Calculations on Al<sub>2</sub>BiO<sub>6</sub>Y in No. 121 with HSE06@PBE yield a calculated minimum vertical band gap of 3.982 eV. Calculations on Al<sub>2</sub>AsP in No. 160 (under 2 GPa pressure) with GGA-PBEsol yield a volume of 21.1 Å³/atom. Calculations on AlGaTi<sub>2</sub> in No. 65 with r²SCAN yield an electronic density of states near the Fermi level (within about 0.2 eV) of 0.719 states/eV per atom and a mean carrier speed at the Fermi energy of 3.688 10⁵ m/s. With HSE06@PBE, we obtain for Pb<sub>4</sub>Sn<sub>3</sub>Te<sub>7</sub> in No. 12 (uniaxially strained by +1% along [100]) a calculated minimum vertical band gap of 0.653 eV. With GGA-PBEsol, we obtain for F<sub>6</sub>NaSb in No. 225 (uniaxially strained by -0.8% along [110]) (remark: doubtful) a hole conductivity effective mass (directional harmonic mean) of 5.278 m_e. With GGA-PBE, we obtain for N<sub>3</sub>Ta<sub>2</sub>V in No. 31 a ρ<sub>calc</sub> of 12.27 g/cm³, a ⟨d<sub>NN</sub>⟩ of 2.161 Å, an a-axis length of 2.905 Å, a unit cell dimension b of 8.459 Å, a lattice parameter c of 5.009 Å and a ⟨d<sub>NN</sub>⟩ (Ta site, 6-fold coordination) of 2.198 Å. Calculations on C40 Si<sub>2</sub>V in No. 181 (uniaxially strained by -0.8% along [11-20]) with GGA-PBE yield an electronic density of states near the Fermi level (within about 0.2 eV) of 0.592 states/eV per atom, an E<sub>strain</sub> of 0.990 meV/atom and a σ (uniaxial, tension positive) of -2.911 GPa. Calculations on Hf<sub>2</sub>SiV<sub>3</sub> in No. 194 with GGA-PBE yield a volume of 16.1 Å³/atom. Calculations on CoGe<sub>3</sub>Pd<sub>2</sub>Ti<sub>3</sub> in No. 38 (uniaxially strained by +2% along [001]) with r²SCAN yield a volume of 14.9 Å³/atom. With GGA-PBEsol, we obtain for AgO<sub>4</sub>PRb<sub>2</sub> in No. 11 (under 6 GPa pressure) a volume of 14.8 Å³/atom. Calculations on Zn4Ta2O9 in P-3c1 (+2% biaxial strain in the (10-10) plane) with SevenNet-l3i5+D3(BJ) (machine-learned potential) yield an E<sub>strain</sub> of 5.894 meV/atom and a ⟨σ<sub>∥</sub>⟩ (tension positive) of 4.188 GPa. With PBE0, we obtain for rock-salt KBr in Fm-3m a calculated band gap E<sub>g</sub> of 6.28 eV. In the lab, it shows a band gap of 7.4 eV (rock salt, mostly low-temperature values). Calculations on Co<sub>4</sub>Li<sub>2</sub>ScTa in No. 166 with GGA-PBEsol yield an electronic density of states near the Fermi level (within about 0.2 eV) of 0.773 states/eV per atom. With GGA-PBE, we obtain for Hf1 Nb1 O6 Sr2 in P4/mmm (+0.75% strain applied along the [110] axis) an electronic density of states near the Fermi level (within about 0.2 eV) of 0.275 states/eV per atom, an E<sub>strain</sub> of 0.731 meV/atom and a σ (uniaxial, tension positive) of 2.147 GPa. Calculations on Li2PbNP in P4/mmm with GGA-PBE (remark: without LO-TO splitting) yield a highest phonon wavenumber at q = 0 (without LO–TO splitting) of 583 cm-1. Calculations on 2H-AlCuO<sub>2</sub> in No. 194 with SevenNet-l3i5 (machine-learned potential) (remark: without LO-TO splitting) yield a highest phonon wavenumber at q = 0 (without LO–TO splitting) of 782 cm-1. As measured, AlCuO2 (rhombohedral delafossite, R-3m) has a highest zone-centre phonon of 767.2 cm⁻¹ (Raman spectroscopy). Calculations on C<sub>6</sub>Cu in No. 191 with GGA-PBEsol yield a volume of 8.7 Å³/atom. Calculations on HfMo<sub>2</sub>W<sub>2</sub>Zr in No. 44 with PBE+SOC (remark: doubtful: it includes the strain energy of another functional's geometry) yield a formation enthalpy of -0.13 eV atom⁻¹. With revPBE, we obtain for Al<sub>4</sub>GaN<sub>6</sub>Y in No. 8 (remark: doubtful: it includes the strain energy of another functional's geometry) a formation enthalpy of -0.96 eV atom⁻¹. Calculations on NbWS3Se in P3m1 with optB88-vdW yield an electronic density of states near the Fermi level (within about 0.2 eV) of 0.459 states/eV per atom. With GGA-PBE, we obtain for In$_{2}$GaAlS$_{6}$ in P$\bar{6}$m2 (0.5 GPa) a calculated minimum vertical band gap of 0.229 eV. Calculations on IMnSbSe<sub>2</sub> in No. 12 (spin-polarized, FM) with r2SCAN0 yield a maximum spin magnetic moment on a single atom of 4.567 μ_B. With r²SCAN, we obtain for stannite Cu<sub>2</sub>GeHgS<sub>4</sub> (under biaxial strain of +2.25% in the (001) plane) (remark: without LO-TO splitting) a highest phonon wavenumber at q = 0 (without LO–TO splitting) of 362 cm-1. Calculations on HfSSe in No. 156 with PBE+D3(BJ) yield a volume of 23.0 Å³/atom. Calculations on Na4Li3Mn5O12 in C2/m with PBE+U yield a magnetization M of 0.75 μ_B/atom. With PET-OMat-S (machine-learned potential), we obtain for CoNi2GeSi2 in Pm (-1.5% biaxial strain in the (001) plane) an E<sub>strain</sub> of 3.242 meV/atom and a ⟨σ<sub>∥</sub>⟩ (tension positive) of -2.936 GPa. With MS2, we obtain for GeNb in No. 216 a volume of 24.3 Å³/atom. With PBE+D3(BJ), we obtain for AlB<sub>7</sub>N<sub>8</sub> in No. 42 a calculated band gap E<sub>g</sub> of 3.61 eV. Calculations on rock-salt ClLi with GGA-PBE yield a shear modulus (VRH average) of 20.27 GPa, an isotropic Young's modulus in the Voigt–Reuss–Hill (VRH) scheme of 50.17 GPa, a C<sub>11</sub> of 51.68 GPa, a C<sub>12</sub> of 21.91 GPa and a C<sub>44</sub> of 24.93 GPa. As measured, it has a shear modulus of 19.23 GPa (rock salt, 295 K, Hill average of single-crystal constants, ultrasonic pulse), a Young's modulus of 47.97 GPa (NaCl structure, polycrystal, 298 K, Voigt-Reuss-Hill average of single-crystal constants, from single-crystal elastic constants), a C11 of 49.4 GPa (rock-salt, single crystal, 298 K), a C12 of 23.1 GPa (single crystal, 300 K) and a C44 of 24.95 GPa (B1, single crystal, 298 K, adiabatic). With PET-OMAD-S (machine-learned potential), we obtain for Ta2Nb3P5 in R-3m a shear modulus (VRH average) of 67.48 GPa, an isotropic Young's modulus in the Voigt–Reuss–Hill (VRH) scheme of 179.3 GPa, a C<sub>11</sub> of 246.7 GPa, a C<sub>12</sub> of 131.0 GPa, a C<sub>13</sub> of 143.4 GPa and a C<sub>33</sub> of 241.7 GPa. With PET-OMat-S (machine-learned potential), we obtain for Li<sub>3</sub>Se<sub>2</sub>TaTe<sub>2</sub> in No. 35 a volume of 33.9 Å³/atom. Calculations on CNTi<sub>2</sub> in No. 123 (under 6 GPa pressure) with GFN1-xTB (tight binding) yield a volume of 9.3 Å³/atom.